DFT results

Li$_{2}$FeTeO$_{6}$ (No. 2) / r²SCAN+U / maximum local magnetic moment: 3.46 Bohr magnetons / volume magnetization μ$_{0M}$: 0.00 T / E(lowest non-FM order) − E(FM): -20 meV per magnetic atom
Ti$_{6}$CoPb$_{2}$ (No. 189) / r²SCAN / maximum local magnetic moment: 0.87 Bohr magnetons / volume magnetization μ$_{0M}$: 0.00 T / abs(P(E$_{F}$)): 0.0 % / E(lowest non-FM order) − E(FM): -32 meV per magnetic atom
Li$_{2}$FeCrO$_{4}$ (No. 166) / r²SCAN+U / maximum local magnetic moment: 3.99 Bohr magnetons / volume magnetization μ$_{0M}$: 0.00 T / E(lowest non-FM order) − E(FM): -3 meV per magnetic atom
BaCuSi2O6 (Pmmm) / r²SCAN (remark: the magnetic order is undecided) / maximum local magnetic moment: 0.63 Bohr magnetons / volume magnetization μ$_{0M}$: 0.11 T / abs(P(E$_{F}$)): 51 % / E(lowest non-FM order) − E(FM): 0.0 meV per magnetic atom
LiNi3O4 (Pm-3m) / r²SCAN+U (remark: the magnetic order is undecided) / maximum local magnetic moment: 1.59 Bohr magnetons / volume magnetization μ$_{0M}$: 0.28 T / abs(P(E$_{F}$)): 33 % / E(lowest non-FM order) − E(FM): -1 meV per magnetic atom
Ti$_{6}$AgCd (No. 200) / r²SCAN / maximum local magnetic moment: 0.44 Bohr magnetons / volume magnetization μ$_{0M}$: 0.00 T / abs(P(E$_{F}$)): 0.0 % / E(lowest non-FM order) − E(FM): -5 meV per magnetic atom
Na$_{2}$CrAs (No. 63) / r²SCAN+rVV10 / maximum local magnetic moment: 3.62 Bohr magnetons / volume magnetization μ$_{0M}$: 0.00 T / E(lowest non-FM order) − E(FM): -242 meV per magnetic atom
ZrIrH$_{6}$ (No. 216) / r²SCAN (remark: the magnetic order is undecided) / maximum local magnetic moment: 0.06 Bohr magnetons / volume magnetization μ$_{0M}$: 0.02 T / abs(P(E$_{F}$)): 28 % / E(lowest non-FM order) − E(FM): 0.4 meV per magnetic atom
CaIrZnH$_{6}$ (No. 216) / r²SCAN / maximum local magnetic moment: 0.23 Bohr magnetons / volume magnetization μ$_{0M}$: 0.12 T / abs(P(E$_{F}$)): 5 % / E(lowest non-FM order) − E(FM): 14 meV per magnetic atom
Co$_{2}$Ga$_{3}$ (No. 164) / r²SCAN (remark: the magnetic order is undecided) / maximum local magnetic moment: 0.71 Bohr magnetons / volume magnetization μ$_{0M}$: 0.23 T / abs(P(E$_{F}$)): 43 % / E(lowest non-FM order) − E(FM): 1 meV per magnetic atom
La$_{3}$Lu$_{2}$Ge$_{3}$ (No. 193) / r²SCAN / maximum local magnetic moment: 0.17 Bohr magnetons / volume magnetization μ$_{0M}$: 0.11 T / abs(P(E$_{F}$)): 16 % / E(lowest non-FM order) − E(FM): 9.5 meV per magnetic atom
Ba$_{2}$PtZnP$_{2}$ (No. 187) / r²SCAN / maximum local magnetic moment: 0.03 Bohr magnetons / volume magnetization μ$_{0M}$: 0.03 T / abs(P(E$_{F}$)): 29 %
Mg$_{2}$CoMo$_{2}$O$_{5}$ (No. 12) / r²SCAN+U / maximum local magnetic moment: 2.63 Bohr magnetons / volume magnetization μ$_{0M}$: 0.03 T / abs(P(E$_{F}$)): 36 % / E(lowest non-FM order) − E(FM): -125 meV per magnetic atom
Ti$_{2}$Mo (No. 164) / r²SCAN / maximum local magnetic moment: 0.37 Bohr magnetons / volume magnetization μ$_{0M}$: 0.00 T / abs(P(E$_{F}$)): 0.0 % / E(lowest non-FM order) − E(FM): -6 meV per magnetic atom
CrCl$_{2}$ (No. 58) / r²SCAN+rVV10 / maximum local magnetic moment: 3.39 Bohr magnetons / volume magnetization μ$_{0M}$: 0.00 T / E(lowest non-FM order) − E(FM): -12 meV per magnetic atom; vs expt.: ordered moment = 3.68 μB (for Cr, 4.2 K)
infinite-layer CaCuO$_{2}$ / r²SCAN / maximum local magnetic moment: 0.47 Bohr magnetons / volume magnetization μ$_{0M}$: 0.00 T / E(lowest non-FM order) − E(FM): -40 meV per magnetic atom; vs expt.: ordered moment = 0.51 μB (for Cu)
FeNi$_{3}$H (No. 221) / r²SCAN / maximum local magnetic moment: 3.38 Bohr magnetons / volume magnetization μ$_{0M}$: 1.25 T / abs(P(E$_{F}$)): 44 % / E(lowest non-FM order) − E(FM): 26 meV per magnetic atom
Y$_{2}$Ag (No. 139) / r²SCAN / maximum local magnetic moment: 0.22 Bohr magnetons / volume magnetization μ$_{0M}$: 0.00 T / abs(P(E$_{F}$)): 0.0 % / E(lowest non-FM order) − E(FM): -5 meV per magnetic atom
LiFeSi (No. 11) / r²SCAN / maximum local magnetic moment: 2.26 Bohr magnetons / volume magnetization μ$_{0M}$: 0.00 T / abs(P(E$_{F}$)): 0.0 % / E(lowest non-FM order) − E(FM): -39.4 meV per magnetic atom
Mn$_{2}$O$_{3}$ (No. 15) / r²SCAN+U / maximum local magnetic moment: 3.29 Bohr magnetons / volume magnetization μ$_{0M}$: 0.00 T / E(lowest non-FM order) − E(FM): -14.7 meV per magnetic atom; vs expt.: Mn2O3 (Pbca): ordered moment = 3.5 μB (for Mn, 2 K, neutron powder diffraction)
NiSnF$_{6}$ (No. 148) / r²SCAN+U / maximum local magnetic moment: 1.76 Bohr magnetons / volume magnetization μ$_{0M}$: 0.00 T / E(lowest non-FM order) − E(FM): -1 meV per magnetic atom
LuScSb (No. 129) / r²SCAN+rVV10 (remark: the magnetic order is undecided) / maximum local magnetic moment: 0.32 Bohr magnetons / volume magnetization μ$_{0M}$: 0.06 T / abs(P(E$_{F}$)): 16 % / E(lowest non-FM order) − E(FM): 4 meV per magnetic atom
Ni5Be2H2 (P4/mmm) / r²SCAN (remark: the magnetic order is undecided) / maximum local magnetic moment: 0.49 Bohr magnetons / volume magnetization μ$_{0M}$: 0.04 T / abs(P(E$_{F}$)): 20 % / E(lowest non-FM order) − E(FM): 1 meV per magnetic atom
ScFeP (No. 62) / r²SCAN+rVV10 / maximum local magnetic moment: 2.42 Bohr magnetons / volume magnetization μ$_{0M}$: 0.54 T / abs(P(E$_{F}$)): 70 % / E(lowest non-FM order) − E(FM): 47 meV per magnetic atom
Sc$_{3}$Zr$_{3}$OsBi$_{2}$ (No. 189) / r²SCAN (remark: the magnetic order is undecided) / maximum local magnetic moment: 0.15 Bohr magnetons / volume magnetization μ$_{0M}$: 0.08 T / abs(P(E$_{F}$)): 3 % / E(lowest non-FM order) − E(FM): 2 meV per magnetic atom
SrCuO$_{2}$ (No. 63) / GGA-PBE / maximum local magnetic moment: 0.26 Bohr magnetons / volume magnetization μ$_{0M}$: 0.00 T / E(lowest non-FM order) − E(FM): -6 meV per magnetic atom
Cu$_{2}$NiGaO$_{6}$ (No. 146) / r²SCAN+U (remark: the magnetic order is undecided) / maximum local magnetic moment: 1.24 Bohr magnetons / volume magnetization μ$_{0M}$: 0.12 T / abs(P(E$_{F}$)): 100 %
Cs$_{2}$CuMoCl$_{6}$ (No. 225) / HSE / maximum local magnetic moment: 2.11 Bohr magnetons / volume magnetization μ$_{0M}$: 0.00 T / E(lowest non-FM order) − E(FM): -3 meV per magnetic atom
UAl$_{3}$C$_{3}$ (No. 194) / r²SCAN (remark: the magnetic order is undecided) / maximum local magnetic moment: 1.93 Bohr magnetons / volume magnetization μ$_{0M}$: 0.34 T / abs(P(E$_{F}$)): 5 % / E(lowest non-FM order) − E(FM): 0.0 meV per magnetic atom
Ce$_{2}$MgNi$_{2}$ (No. 127) / r²SCAN (remark: the magnetic order is undecided) / maximum local magnetic moment: 0.50 Bohr magnetons / volume magnetization μ$_{0M}$: 0.13 T / abs(P(E$_{F}$)): 34 % / E(lowest non-FM order) − E(FM): 4 meV per magnetic atom
MgMnBr$_{4}$ (No. 166) / r²SCAN+U+rVV10 (remark: the magnetic order is undecided) / maximum local magnetic moment: 4.56 Bohr magnetons / volume magnetization μ$_{0M}$: 0.36 T / E(lowest non-FM order) − E(FM): 0.0 meV per magnetic atom
NiMnIn$_{2}$O$_{6}$ (No. 146) / r²SCAN+U / maximum local magnetic moment: 2.77 Bohr magnetons / volume magnetization μ$_{0M}$: 0.53 T / E(lowest non-FM order) − E(FM): 6 meV per magnetic atom; vs expt.: NiMnIn2O6 (P21/c): ordered moment = 3 μB (for Mn, 1.5 K, neutron powder diffraction)